Simulation summary

1. TlMnF3 [Pm-3m, cubic], -1% uniaxial strain along [001]: LDA+U (remark: doubtful) CBM effective mass 0.45 m_0
2. CoNi2Pd3 [R32, rhombohedral]: rev-vdW-DF2 electronic DOS in a window of about ±0.2 eV centered on the Fermi energy 1.454 states/eV per atom, near-E_F spin polarization -78.33 %, largest single-site spin moment (m_max) 1.990 Bohr magnetons
3. rutile-type CuF2 [P42/mnm, tetragonal]: r²SCAN (remark: not the ground state) average volume per atom 11.1 A^3/atom; vs expt.: CuF2 (P21/c): volume 11.45 Å³/atom (diffraction)
4. Cu2MoO4 [Fd-3m, cubic]: HSE theoretical electronic band gap 2.54 eV
5. Au2ZnSiSeTe3 [P1, triclinic]: GGA-PBEsol mass density 7.028 g cm⁻³, mean distance to the closest neighbouring atom 2.505 Å, a 7.117 Å, b-axis lattice constant 7.147 Å, unit-cell edge length c 9.075 Å, avg. 1NN shell distance (Zn site) 2.890 Å
6. V2NbCu3 [P4/mmm, tetragonal]: HSEsol average volume per atom 12.9 A^3/atom
7. CuAs2O6 [P-1, triclinic], -2.4% uniaxial strain along [010]: PBEsol+D3(BJ) theoretical electronic band gap 0.75 eV
8. 1T-HfS2, -1% uniaxial strain along [0001]: r2SCAN+D3(BJ) average volume per atom 22.0 A^3/atom
9. Ca2Ir2Al [Immm, orthorhombic]: r²SCAN a 3.962 Å, b-axis lattice constant 5.702 Å, unit-cell edge length c 9.072 Å, mass density 7.966 g cm⁻³, mean distance to the closest neighbouring atom 2.712 Å
10. C7H5Cl2NO2 [P-1, triclinic]: DFT-LDA (remark: doubtful) CBM effective mass 3.72 m_0
11. SiZr2N [Immm]: MACE-MPA-0 (machine-learned potential) wavenumber of the lowest-lying optical phonon at the Brillouin zone centre (negative if imaginary) 97.82 1/cm
12. Zr2HgSn [P4/mmm, tetragonal]: WC theoretical electronic band gap 0.00 eV
13. In2Ga4AlSb7 [R3m, rhombohedral], +4.5% biaxial strain in the (11-20) plane: GGA-PBEsol theoretical electronic band gap 0.00 eV
14. SrNbF6 [Fm-3m, cubic]: GGA-PBEsol (remark: doubtful: two programs disagree under PBEsol) index of refraction at 193 nm 2.075
15. C12H12CrO6 [R3, rhombohedral], at 1 GPa: RS-DDH theoretical electronic band gap 5.78 eV
16. PtPd2Au [P4/mmm, tetragonal], +1% biaxial strain in the (001) plane: GGA-PBEsol electronic DOS in a window of about ±0.2 eV centered on the Fermi energy 1.487 states/eV per atom, mean magnitude of the group velocity on the Fermi surface 2.710 10⁵ m/s, average in-plane normal stress (+ tensile, − compressive) 1.467 GPa
17. Hf2IrPdSi2 [P21/m, monoclinic]: HSE electronic DOS in a window of about ±0.4 eV centered on the Fermi energy 0.395 states/eV per atom
18. MgMnCoPt [F-43m, cubic]: HSE electronic DOS in a window of about ±0.4 eV centered on the Fermi energy 0.477 states/eV per atom, near-E_F spin polarization -49.53 %, largest single-site spin moment (m_max) 4.045 Bohr magnetons
19. Sr4O3 [R-3m], at 4 GPa: r²SCAN average volume per atom 20.1 A^3/atom
20. CdZn2STe2 [C222, orthorhombic], +2% biaxial strain in the (001) plane: GGA-PBEsol average volume per atom 24.4 A^3/atom
21. VSnS3Se [Ima2, orthorhombic], +1% biaxial strain in the (001) plane: PBEsol+DMFT largest screened d-shell local moment in the paramagnetic phase 0.817 Bohr magnetons, largest instantaneous d-shell magnetic moment 1.913 Bohr magnetons, effective mass enhancement 1.702
22. C22H12Se4 [P-1, triclinic], on the lattice of C22H12S4: SG4 CBM effective mass 1.73 m_0
23. PdSi2 [C2/m]: r²SCAN a 8.059 Å, b-axis lattice constant 3.775 Å, unit-cell edge length c 7.246 Å, mass density 5.768 g cm⁻³, mean distance to the closest neighbouring atom 2.431 Å, β (conventional cell) 121.9 °
24. BaO [P63mc, hexagonal]: r2SCAN+rVV10 (remark: doubtful: the cell is unstable against strain in DFT) elastic stiffness constant C11 71.59 GPa, elastic stiffness constant C12 79.94 GPa, elastic stiffness constant C13 24.54 GPa, elastic stiffness constant C33 68.69 GPa, elastic stiffness constant C44 20.72 GPa